Calculated properties

- orthorhombic MoSi4W (Cmmm): PBE volume 13.6 A^3/atom
- trigonal PbSb2O6 (lead metaantimonate) (P-31m): PBE volume 15.3 A^3/atom [experimental value: volume = 14.49 Å³/atom (diffraction)]
- tetragonal N2ScY (P4/mmm): SevenNet-l3i5 (machine-learned potential) volume 13.3 A^3/atom
- trigonal As2In6P3Sb (P31m): r2SCAN+D3(BJ) volume 27.7 A^3/atom
- cubic strontium titanium oxide (Pm-3m): LDA volume 11.5 A^3/atom [experimental value: volume = 11.85 Å³/atom (diffraction)]
- tetragonal O8TiZr3 (I-42m): PBE volume 11.4 A^3/atom
- TaNiSi (F-43m): PBEsol volume 14.7 A^3/atom
- rhombohedral O3SeSn2 (R-3m): r2SCAN volume 17.1 A^3/atom
- tetragonal ErTaO4 (erbium tantalate) (I-4m2): PBEsol volume 14.5 A^3/atom [experimental value: ErTaO4 (P2/c): volume = 12.17 Å³/atom (diffraction)]
- tetragonal H2LaO2Y (P4/nmm): MACE-MPA-0 (machine-learned potential) volume 14.0 A^3/atom
- C7Si (P3m1): PBEsol volume 6.8 A^3/atom
- rhombohedral LiN8Na3Nb4 (R-3m): MACE-MPA-0 (machine-learned potential) volume 12.0 A^3/atom
- tetragonal GaPO4 (gallium orthophosphate) (I-4): PBE volume 14.8 A^3/atom [experimental value: GaPO4 (P3121): volume = 12.60 Å³/atom (173 K, diffraction)]
- monoclinic GaN4ScY2 (C2/m): PET-OMat-S (machine-learned potential) volume 12.9 A^3/atom
- rhombohedral In (indium) (R-3m): PET-OMat-S (machine-learned potential) volume 27.7 A^3/atom [experimental value: In (I4/mmm): volume = 26.02 Å³/atom (diffraction)]
- NaAgLi2Se2 (P-4m2): revTPSS volume 20.7 A^3/atom